Computed values

LiMn2F7 (C2/c) by r²SCAN → maximum spin magnetic moment on a single atom 3.790 Bohr magnetons
trigonal SnPb4Si (P3m1, no. 156) by PBE → density of states within about 0.4 eV of the Fermi energy 0.288 states/eV per atom
tetragonal NaBiF2Br2 (P4mm, no. 99) by PBE+D4 → theoretical Eg 1.55 eV
tetragonal NaTaSO2 (P4/mmm, no. 123) by LDA → me* 0.26 m_e
orthorhombic TaNi3 (Pmmn, no. 59), -3.6% [001] uniaxial strain, lateral dimensions fixed by PBEsol → ⟨dNN⟩ 2.443 Å, shortest bond length from Ni to its first coordination sphere 2.429 Å, longest Ni bond length in the first coordination shell 2.580 Å
SnSSe (P3m1), -1.6% biaxial strain in the (0001) plane by SevenNet-0+D3(BJ) (machine-learned potential) → E(ε) − E(0) 4.362 meV/atom, ⟨σ∥⟩ (tension positive) -1.893 GPa
SnGeSi2O8 (C2), -1.2% biaxial strain in the (100) plane by rigid-ion Morse (force field) → atomic volume 19.0 Å3/atom
trigonal In2NP (P-3m1, no. 164) by rVV10 → density of states within about 0.2 eV of the Fermi energy 0.436 states/eV per atom, ⟨vF⟩ 6.243 10⁵ m/s
2H-WSe2, (0001)-plane biaxial strain: +2% by MACE-MPA-0+D3(BJ) (machine-learned potential) → E(ε) − E(0) 10.65 meV/atom, ⟨σ∥⟩ (tension positive) 4.002 GPa
rhombohedral GeBi2Te4 (R-3m, no. 166), under an applied pressure of 4 GPa by GFN1-xTB (tight binding) (remark: without LO-TO splitting) → highest-frequency Γ mode without LO–TO splitting 184 cm⁻¹; vs measured: GeBi2Te4 (R-3m) at ambient pressure: highest zone-centre phonon 152 cm⁻¹ (single crystal, 300 K, Raman scattering)
tetragonal HfNiAl2 (I4/mmm, no. 139), under an applied pressure of 4.5 GPa by PBE → theoretical Eg 0.00 eV
orthorhombic PbZrO3 (Amm2, no. 38), under +2.25% shear between [001] and [010] by PBE → theoretical min. direct gap 2.906 eV
tetragonal Li2TaNbO6 (P4/mmm, no. 123) by PBE0@PBE → theoretical min. direct gap 4.666 eV
rhombohedral FePdNi2 (R3m, no. 160) by LDA → magnetic moment per atom 1.05 μ_B/atom
orthorhombic Ga4PSb3 (Amm2, no. 38) by HSE06 (remark: doubtful: the step to a band edge, which was taken from another method's bands, may not hold here) → theoretical Eg 0.00 eV
trigonal LuYO3 (P3m1, no. 156) by SevenNet-0 (machine-learned potential) (remark: without LO-TO splitting) → highest-frequency Γ mode without LO–TO splitting 510 cm⁻¹